DFT results

According to DFT-PBEsol, ScPb₂TaO₆ in Pmm2, No. 25 (-1% biaxial strain in the (001) plane) has a mean atomic volume of 13 Å³/atom.
At the PBE+U level, LiCrAsO₄ in Pnma, No. 62 shows a mean atomic volume of 12 Å³/atom.
At the r2SCAN+D3(BJ) level, NbMo₃Se₈ in Pmm2, No. 25 shows a mean atomic volume of 21 Å³/atom.
According to DFT-PBEsol, MgPbO₂ in P4/nmm, No. 129 has a mean atomic volume of 18 Å³/atom.
According to DFT (LDA), Hf₃S₄Se₂ in P3̄m1, No. 164 has a mean atomic volume of 21 Å³/atom.
According to PET-OMat-S (machine-learned potential), Ga3AlAs3Sb in Cm (-0.8% uniaxial strain along [001]) has a mean atomic volume of 25 Å³/atom.
According to DFT-PBE, Hf₂ZrSiO₈ in Pmm2, No. 25 has a mean atomic volume of 11 Å³/atom.
At the PET-OMat-S (machine-learned potential) level, Cd₂AlNbS₆ in R3, No. 146 shows a mean atomic volume of 22 Å³/atom.
According to PET-MAD-S 1.6 (machine-learned potential), PbSnSSe in R3m (-1.6% biaxial strain in the (0001) plane) has a mean atomic volume of 27 Å³/atom.
According to DFT-PBE, inverse spinel Zn₂SnO₄ in Imma, No. 74 has a mean atomic volume of 12 Å³/atom.
According to DFT-PBE, LaAg₃Si₂ in P6/mmm, No. 191 has a mean atomic volume of 20 Å³/atom.
When Sn (I41/amd) is measured, the volume is 27.06 Å³/atom (298 K, diffraction). At the MACE-MPA-0 (machine-learned potential) level, β-Sn shows a mean atomic volume of 28 Å³/atom.
According to MACE-MPA-0 (machine-learned potential), VFe2Co in P4/mmm (-0.75% uniaxial strain along [100]) has a mean atomic volume of 12 Å³/atom.
At the DFT (LDA) level, CuSn3O4 in P4mm shows a mean atomic volume of 15 Å³/atom.
At the MACE-MPA-0 (machine-learned potential) level, AgNi₂Al in P3m1, No. 156 (-3.6% biaxial strain in the (10-10) plane) shows a mean atomic volume of 13 Å³/atom.
At the PW91 level, KLaTi₂O₆ in Amm2, No. 38 (-0.5% biaxial strain in the (001) plane) shows a mean atomic volume of 12 Å³/atom.